Simulation summary

## AuPd4Sb (#166)
r2SCAN+SOC results
V/N: 19.1 Å3/atom

## Zn4S3Te (#160), P = 4 GPa
PET-MAD-S 1.6 (machine-learned potential) results
V/N: 20.5 Å3/atom

## TaMoSi (Pnma)
r2SCAN meta-GGA results
electronic density of states near the Fermi level (within about 0.4 eV): 0.631 states/eV per atom

## LaPd6Bi (#123)
DFT (PBEsol) results
ΔHf: -0.50 eV/atom

## AgInSeS (#160)
HSE06 hybrid DFT results
calculated minimum direct band gap: 0.656 eV

## LiSr2AuO4 (P4/mmm)
DFT-LDA results
bulk modulus K: 108 GPa

## Mg6CdAl (#123)
SevenNet-l3i5 (machine-learned potential) results
bulk modulus K: 42 GPa

## Ti4NbGa3 (I4/mmm)
SG4 results
V/N: 15.6 Å3/atom

## wurtzite-derived Zn2PN3, +2.4% uniaxial deformation along [100]
PET-OMAD-S (machine-learned potential) results
V/N: 10.5 Å3/atom

## IrGe (Pnma)
SCAN results
remark: doubtful: it includes the strain energy of another functional's geometry
ΔHf: -0.42 eV/atom
experiment: formation enthalpy -66.21 kJ/mol (direct synthesis calorimetry)

## Sc5CoGa4 (#123), -2% equibiaxial strain in (001)
DFT (PBEsol) results
V/N: 17.3 Å3/atom

## SrCaIrGaO6 (#8), +2% uniaxial deformation along [001]
DFT (PBEsol) results
remark: doubtful: two programs disagree under PBEsol
electronic density of states near the Fermi level (within about 0.2 eV): 0.518 states/eV per atom
spin polarisation near the Fermi level: -34.54 %

## Si5S6 (#12), +1.6% uniaxial deformation along [100]
r2SCAN-L results
electronic density of states near the Fermi level (within about 0.4 eV): 0.298 states/eV per atom

## Cd2PbO4 (#55)
SevenNet-l3i5 (machine-learned potential) results
V/N: 14.1 Å3/atom

## SrHgIn3 (I4mm)
r2SCAN+D3(BJ)+SOC results
electronic density of states near the Fermi level (within about 0.2 eV): 0.220 states/eV per atom

## SrPb3 (#221)
GW (G0W0@PBE) results
calculated band-gap energy: 0.00 eV
experiment: band gap 0 eV (a metal, no gap)

## TlSbF4 (#5)
HSE06 hybrid DFT results
calculated band-gap energy: 5.09 eV

## Mg2Cu4SiGeS6Se2 (#8), P = 10 GPa
WC results
orientationally averaged effective hole mass (harmonic average): 0.516 m_e

## Al3Ga4N4As3 (#44)
MACE-MPA-0 (machine-learned potential) results
remark: doubtful: it relaxed to a cell whose proportions differ from the given one's by over 8%
ΔHf: -0.41 eV/atom

## C6H16I2N2Pd (#15), P = 2 GPa
M05 results
calculated band-gap energy: 3.51 eV

## W2CoPt2Ni (#99)
r2SCAN meta-GGA results
net magnetic moment μ: 0.38 μB per atom

## FeCl2F6 (R-3)
optB88-vdW+SOC results
remark: doubtful: the average over energy may be far from the value at the Fermi level itself, and can even change the other way
electronic density of states near the Fermi level (within about 0.2 eV): 0.558 states/eV per atom

## Al2SSeTe (Cm)
DFT-LDA results
ΔHf: -0.74 eV/atom

## Pt3Ni3Mg2 (#47), lattice fixed to that of Pt3Ni3Zn2
DFT (PBEsol) results
bulk modulus K: 217 GPa